Crystal	Space group	System	measured	Method	Remark	Result
Mn3Ga2Al2	C2/m	-	-	r²SCAN+DMFT at 600 K with a fixed double counting, paramagnetic, from the conductivity under 0.5 eV	-	effective plasma frequency ωp from the DMFT optical spectral weight below 0.5 eV 3.47 eV
orthorhombic Mg2CdTeS2	Cmc2_1	-	-	DD-RSH-CAM with spin-orbit coupling	-	computed VBM–CBM gap 3.72 eV
tetragonal Ti2Nb3	I4/mmm	-	-	DFT-PBEsol	-	net spin moment 0.00 μB/atom
2H-BaNiO3	P6_3/mmc	-	-	r²SCAN+U	-	density ρ 6.13 g/cm^3; E_compound − E_competing phases -69 meV atom⁻¹
orthorhombic TiSe5	Cmcm	-	-	r²SCAN+D4	-	light transmittance τv of a layer of thickness 10 nm under daylight illumination 38 %; bandwidth of hyperbolic dispersion 0.00 eV; chroma C* 9; CIE L* 73; a* value 3; CIE 1976 colour parameter b* 8
orthorhombic MgV4O10	Amm2	-	-	hybrid DFT (HSE06)	-	volume 13.5 Å3/atom
hexagonal FeCoAs	P-62m	-	-	DFT (r2SCAN)	-	density ρ 8.44 g/cm^3; E_compound − E_competing phases 200 meV atom⁻¹; atomization energy per atom 4.11 eV/atom; DOS at the Fermi level 0.28 per eV per atom
CuScSe2	C2/m	-	-	hybrid DFT (HSE06)	-	computed direct band gap 1.61 eV
monoclinic Pr3Si2S8I	C2/c	-	-	hybrid DFT (HSE06)	4f levels left out	computed direct band gap 3.53 eV
monoclinic ordered KSb0.5As0.5	P2_1/c	-	-	hybrid DFT (HSE06)	-	computed direct band gap 1.28 eV
β-GaS	P63/mmc	temperature: 300	thermal conductivity 10 W/(m K) (single crystal, in the basal plane, 295 K, steady-state heat flow)	HSE06+D3	-	c-axis κl at T = 300 K obtained by solving the BTE at the HSE06 level 4.39 W/(m·K)
monoclinic HfS3	P2_1/m	-	-	HSE06+D3	-	volume 19.6 Å3/atom